Simulation summary

When intermetallic LiAg2Al (No. 225) is calculated with r2SCAN meta-GGA, the volume is 16 Å³/atom. When it is measured, the volume is 15.74 Å³/atom (diffraction).